HSE06 gives MgInBr$_{2}$Cl in P4/mmm, tetragonal (+2% uniaxial strain along [110]) a calculated band gap of 3.54 eV.
r2SCAN gives NaBC in P6$_{3}$/mmc, hexagonal a volume of 9.5 Å³ per atom.
r2SCAN predicts that MnFePtAl in F$\bar{4}$3m, cubic (remark: doubtful: the run may have ended in a false, metastable or unconverged electronic or spin state) has a density of 10.23 g/cm³, a mean distance to the nearest neighbour of 2.599 Å, a lattice constant a of 6.001 Å and a mean distance from the Fe site to its 8 nearest neighbours of 2.599 Å.
r2SCAN+rVV10 predicts that SnWS$_{2}$Se$_{2}$ in Cm, monoclinic has a volume of 22.7 Å³ per atom.
r2SCAN predicts that Ni$_{3}$InSn$_{2}$ in P6/mmm, hexagonal (-1.5% biaxial strain in the (0001) plane) has a density of states within about 0.2 eV of the Fermi level of 0.373 states/eV per atom, an energy relative to the unstrained cell of 6.553 meV/atom and a mean in-plane stress, positive in tension of -4.243 GPa.
LDA predicts that Zr$_{2}$VAl$_{3}$ in R$\bar{3}$m, rhombohedral (+1.2% uniaxial strain along [0001]) has a calculated band gap of 0.00 eV.
HSE06 gives In3AlPAs3 in Pmm2 (at 4 GPa) a calculated band gap of 1.37 eV.
PBEsol gives Al$_{3}$P$_{2}$As in I$\bar{4}$m2, tetragonal (+1% biaxial strain in the (110) plane) (remark: without LO-TO splitting) a highest zone-center phonon frequency of 434 cm⁻¹.
SevenNet-l3i5 (machine-learned potential) gives Ta$_{3}$Au$_{2}$ in I4/mmm, tetragonal a lowest optical phonon at the zone centre (negative if imaginary) of 70.99 cm⁻¹.
B3LYP predicts that barium indate (Ba$_{2}$In$_{2}$O$_{5}$) in Ima2, orthorhombic has a calculated smallest direct gap of 2.538 eV. Experimentally, Ba2In2O5 (Ima2) has an optical gap of 2.94 eV (at an unstated temperature, by diffuse reflectance spectroscopy, on a polycrystal).
r2SCAN predicts that NaAg$_{3}$Br$_{3}$I in P4/mmm, tetragonal has a volume of 26.0 Å³ per atom.
LDA predicts that CuSiP2 in I-42d (on the lattice of CuGeP2) has a density of states within about 0.2 eV of the Fermi level of 0.538 states/eV per atom.
PET-MAD-S 1.6 (machine-learned potential) predicts that Ba$_{2}$P in I4/mmm, tetragonal has a lowest optical phonon at the zone centre (negative if imaginary) of 26.32 cm⁻¹.
LDA predicts that TaOs3 in Pm-3m has a volume of 14.4 Å³ per atom.
LDA predicts that ordered Mg$_{0.5}$Zn$_{0.5}$Te in P$\bar{4}$m2, tetragonal (+2.4% uniaxial strain along [001]) has a calculated smallest direct gap of 1.706 eV.
PBEsol gives Sr$_{3}$Ca$_{3}$Pt$_{3}$Ag$_{2}$Au in C2, monoclinic a formation energy of -0.61 eV per atom.